Simulation summary

- monazite-type BiPO4 (P21/c): HSE06 calculated bandgap 5.33 eV; vs experiment: band gap 3.92 eV (powder, diffuse reflectance)
- tetragonal CdHg$_{2}$TeSe$_{2}$ (I$\bar{4}$m2, #119): HSE06 (remark: without spin-orbit coupling) calculated bandgap 0.23 eV
- monoclinic CuYTe$_{2}$ (P2/m, #10): HSE06 calculated bandgap 0.69 eV; vs experiment: CuYTe2 (low-temperature trigonal, P-3m1): band gap 0.6 eV (ceramic)
- monoclinic BiYO$_{4}$ (P2$_{1}$/c, #14): r2SCANh calculated bandgap 2.25 eV
- orthorhombic ZrBaO$_{3}$ (Imma, #74): HSE06 calculated bandgap 4.73 eV; vs experiment: ZrBaO3 (cubic perovskite, Pm-3m): band gap 5.33 eV
- orthorhombic TlNa$_{2}$Cl$_{3}$ (Pmc2$_{1}$, #26): HSE06 calculated bandgap 4.14 eV
- MgZn4O5 (Cm): HSE06 calculated bandgap 2.95 eV; vs experiment: Zn0.8Mg0.2O (alloy, wurtzite, P63mc): optical gap 3.75 eV (film, 300 K, nominal composition, Mg fraction 0.1725 by EDX, Tauc plot of absorption)
- trigonal GaInTe (P3m1, #156): r2SCAN+rVV10 calculated bandgap 0.00 eV
- orthorhombic MoTaTe$_{4}$ (Pmn2$_{1}$, #31): r2SCAN calculated bandgap 0.00 eV
- trigonal K$_{3}$I$_{2}$Br (P$\bar{3}$m1, #164): HSE06 calculated bandgap 4.86 eV
- tetragonal Ga$_{2}$AgNaO$_{4}$ (I$\bar{4}$, #82): r2SCANh calculated bandgap 2.18 eV
- tetragonal LiCsBrCl (P4/nmm, #129): HSE06 calculated bandgap 6.21 eV
- monoclinic TiLa$_{2}$CaO$_{6}$ (P2$_{1}$/c, #14): HSE06 calculated bandgap 5.02 eV
- Ti3Nb2Mo (C2/m): r2SCAN calculated bandgap 0.00 eV
- trigonal Tb$_{2}$CI$_{2}$ (P$\bar{3}$m1, #164): optB86b-vdW (remark: 4f levels left out) calculated bandgap 0.31 eV
- hexagonal BaGeTeO$_{6}$ (P$\bar{6}$c2, #188): r2SCAN+rVV10 calculated bandgap 3.87 eV
- cubic Pt$_{2}$Sc (Fd$\bar{3}$m, #227): r2SCAN calculated bandgap 0.00 eV; vs experiment: band gap 0 eV (Laves, a metal, no gap)
- orthorhombic CrMgLuS$_{4}$ (Imma, #74): HSE06 calculated bandgap 2.41 eV
- Ca3InSbO7 (I4mm): HSE06 calculated bandgap 2.44 eV
- SrPtSn3 (I4mm): r2SCAN calculated bandgap 0.00 eV
- YHg (Pm-3m): r2SCAN calculated bandgap 0.00 eV
- tetragonal Cd$_{2}$Cs$_{3}$F$_{7}$ (I4/mmm, #139): HSE06 calculated bandgap 5.79 eV
- Al$_{2}$FeO$_{4}$ spinel: r2SCAN calculated bandgap 0.80 eV
- triclinic InP$_{3}$O$_{9}$ (P$\bar{1}$, #2): HSE06 calculated bandgap 6.80 eV; vs experiment: InP3O9 (phase not stated): band gap 5.6 eV
- orthorhombic CaGe$_{2}$O$_{5}$ (Cmce, #64): HSE06 calculated bandgap 4.30 eV
- monoclinic GaZn$_{2}$AgSe$_{4}$ (Cm, #8): HSE06 calculated bandgap 0.95 eV
- orthorhombic Zn$_{2}$TeO$_{5}$ (Pna2$_{1}$, #33): HSE06 calculated bandgap 3.07 eV
- beta-PtO$_{2}$: HSE06 calculated bandgap 2.04 eV; vs experiment: PtO2 (P-3m1): band gap 1.8 eV (nanostructure, quoted from Jin et al.)
- orthorhombic TiSc$_{2}$O$_{5}$ (Cmc2$_{1}$, #36): HSE06 calculated bandgap 4.98 eV
- cubic ZrMgF$_{6}$: HSE06 calculated bandgap 9.14 eV
- monoclinic VB$_{3}$ (C2/m, #12): r2SCAN calculated bandgap 0.00 eV
- Li2MgTiO4 (I-4m2): DD-r2SCANH calculated bandgap 4.29 eV